Formula	Symmetry	Case	Method	Remark	Result	experiment
tetragonal BaO3Ti	-	-	GGA-PBE	-	volume 13 Å³/atom	volume 12.86 Å³/atom (diffraction)
beta-O7P2Zn2	C2/m	-	GGA-PBE	-	volume 11 Å³/atom	O7P2Zn2 (C2/c): volume 10.96 Å³/atom (diffraction)
AlCu2InO4	P-3m1	-	r²SCAN+D3(BJ)	without LO-TO splitting	highest Γ-point phonon frequency 771 1/cm	-
Au3CuSn4	C2/m	under biaxial strain of -2% in the (001) plane	LDA	-	volume 21 Å³/atom	-